{"formula": "CsRb2RhF6", "sg": "R-3, #148", "xc": "r²SCAN", "Hill-averaged shear modulus GH [GPa]": 6.10, "E_VRH [GPa]": 17.17, "elastic tensor component C11 [GPa]": 53.13, "elastic tensor component C12 [GPa]": 32.07, "elastic tensor component C13 [GPa]": 19.45, "elastic tensor component C33 [GPa]": 39.21}
{"formula": "Cd2Mg2SeTe3", "sg": "P3m1, #156", "xc": "HSE03", "calculated minimum direct energy gap [eV]": 1.864}
{"formula": "ScZrPd6", "sg": "P4/mmm, #123", "xc": "HSE12", "calculated Eg [eV]": 0.00}
{"formula": "La2Rh", "sg": "R-3m, #166", "xc": "vdW-DF-C09", "N(E) within ~0.2 eV of EF [states/eV per atom]": 0.993, "Fermi velocity averaged over the Fermi surface [10⁵ m/s]": 4.043}
{"formula": "TiNi2Si2", "sg": "I4/mmm, #139", "xc": "HSE", "remark": "without LO-TO splitting", "highest optical phonon frequency at Γ [1/cm]": 559}
{"formula": "YAgO2", "sg": "P6_3/mmc, #194", "case": "at 16 GPa", "xc": "r²SCAN", "minimum optical phonon frequency ω_min at the Γ point (imaginary modes negative) [1/cm]": -30.42, "average ε∞": 4.877, "long-wavelength index of refraction (isotropic average)": 2.208, "optical birefringence (extraordinary minus ordinary)": -0.108}
{"formula": "CuPS3", "sg": "P4_2/mnm, #136", "case": "+3.6% uniaxial strain along [001], other dimensions held", "xc": "TASK", "calculated minimum direct energy gap [eV]": 1.740, "experiment": "unstrained CuPS3 (P42/mnm): band gap = 2.2 eV (298 K, UV-vis diffuse reflectance)"}
{"formula": "Sr2SF2", "sg": "I4/mmm, #139", "xc": "r²SCAN", "volume [Å3/atom]": 19.5}
{"formula": "YZr3N4", "sg": "Cmmm, #65", "xc": "r²SCAN", "electron-phonon coupling strength λ": 0.664, "mean free path le of conduction electrons at 300 K [nm]": 5.618}
{"formula": "AlB2-type yttrium disilicide", "case": "+2.4% uniaxial strain along [1-100]", "xc": "HSE", "volume [Å3/atom]": 18.7, "experiment": "unstrained YSi2 (P6/mmm): volume = 17.71 Å³/atom (diffraction)"}
{"formula": "NaHClF", "sg": "Pmn2_1, #31", "xc": "G0W0+BSE", "lowest direct exciton binding energy [eV]": 1.157, "first bright exciton energy EX [eV]": 7.441, "index of refraction n at a wavelength of 589 nm accounting for electron-hole attraction": 1.520}
{"formula": "CuAgB2S2Se2", "sg": "C2, #5", "case": "+0.8% biaxial strain in the (010) plane", "xc": "r²SCAN", "distance from B to its farthest first-shell neighbor [Å]": 2.114, "ε⊥ (normal to the (010) plane) [%]": -1.051}